## AlNb<sub>2</sub>TiC<sub>2</sub> (P6<sub>3</sub>/mmc)
HISS results
remark: without LO-TO splitting
maximum zone-center phonon frequency (no LO-TO splitting): 711 1/cm

## CoRu<sub>4</sub>Mo<sub>3</sub> (Cmm2)
OFR2 results
formation energy: 0.12 eV atom⁻¹

## GaIn<sub>2</sub>SbAs<sub>4</sub> (I-42m)
HSE06 results
calculated energy gap: 0.00 eV

## InCoSc<sub>3</sub> (P6<sub>3</sub>/mmc), -2.4% uniaxial strain along [1-100]
r²SCAN results
calculated energy gap: 0.00 eV

## NiAlMo<sub>8</sub>Ta<sub>2</sub> (P-1)
PBEsol results
average DOS within approximately ±0.4 eV of the Fermi level: 0.894 states/eV per atom
isotropic shear modulus μ (Hill approximation): 93.50 GPa
aggregate Young's modulus Y (VRH): 247.8 GPa
Hill-averaged Poisson ratio: 0.325
longitudinal acoustic velocity (polycrystalline average): 5.728 km s⁻¹
v<sub>t</sub> (polycrystal): 2.915 km s⁻¹

## ZrBa<sub>2</sub>GeO<sub>6</sub> (P4/mmm), P4/mmm order with 33% unlike pairs
N12 results
atomic volume: 13.2 Å³ per atom

## Ni<sub>9</sub>Mn<sub>2</sub>Hf (P4/mmm)
PBEsol+DMFT results
maximum long-time d-shell magnetic moment in the paramagnetic phase: 3.520 μ_B
maximum instantaneous local moment of a d shell: 3.683 μ_B

## W<sub>3</sub>NbSe<sub>7</sub>Te (P3m1)
SCAN results
average DOS within approximately ±0.4 eV of the Fermi level: 0.264 states/eV per atom

## KCN5O2 (Cc)
r²SCAN results
atomic volume: 13.8 Å³ per atom

## CsSiS3 (P-1)
PBEsol results
remark: doubtful
orientationally averaged effective hole mass (harmonic average): 1.475 mₑ

## PtTi<sub>2</sub>Se<sub>6</sub> (C2/m), at 6 GPa
LDA results
average DOS within approximately ±0.2 eV of the Fermi level: 0.286 states/eV per atom

## pyrite PtN<sub>2</sub>, -1.6% biaxial strain in the (001) plane
HISS results
calculated energy gap: 3.47 eV

## BaLa2Hg4 (Immm)
r²SCAN results
formation energy: -0.56 eV atom⁻¹

## Ni<sub>3</sub>CoV<sub>4</sub>Si<sub>4</sub> (Pmm2), at 4 GPa
HISS results
average DOS within approximately ±0.4 eV of the Fermi level: 0.262 states/eV per atom

## Cr<sub>2</sub>Se<sub>3</sub> (P-31c), +3% biaxial strain in the (0001) plane
r²SCAN results
calculated energy gap: 0.00 eV

## B2 PbSe, at 6 GPa
LDA results
atomic volume: 22.7 Å³ per atom
expt.: PbSe (Fm-3m) at ambient pressure: volume = 28.71 Å³/atom (diffraction)